Computed values

formula & space group & case & experimental value & theory & remark & result \\
\hline
ZrC & P6₃/mmc, No. 194 & P = 5 GPa & ZrC (Fm-3m) at ambient pressure: volume 12.98 Å³/atom (298 K, diffraction) & DFT-r2SCAN & - & V/N 12.8 Å³/atom \\
cubic BaTiO₃ & - & +2% (111) biaxial strain & unstrained BaTiO3 (Pm-3m): band gap 3.41 eV (thermal gap from high-temperature equilibrium conductivity (above 600 C), conductivity minimum vs PO2) & r²SCANh & - & computed bandgap energy 2.69 eV \\
Cs2VPbCl6 & Fm-3m & - & - & DFT-PBE & doubtful: it includes the strain energy of another functional's geometry & E_f -1.54 eV per atom \\
Cu₂GaAlO₄ & P3̄m1, No. 164 & - & - & DFT-r2SCAN & - & electron effective mass m* 0.55 m0 \\
nickeline (NiAs) & P63/mmc & - & - & DFT-PBE & doubtful & mean Fermi speed 5.320 10⁵ m/s \\
LiCrO₂ & C2/m, No. 12 & - & LiCrO2 (R-3m): volume 8.76 Å³/atom (diffraction) & rigid-ion Morse (force field) & - & V/N 8.8 Å³/atom \\
Co₅Pd & Amm2, No. 38 & +1.5% (001) biaxial strain & - & DFT-PBEsol & doubtful & strain energy 6.086 meV atom⁻¹ \\
zeta-Nb₂O₅ & - & under uniaxial strain of +1.6% in the [010] direction, other dimensions fixed & unstrained Nb2O5 (phase not stated): band gap 3.48 eV & DFT-PBE & - & computed bandgap energy 2.53 eV \\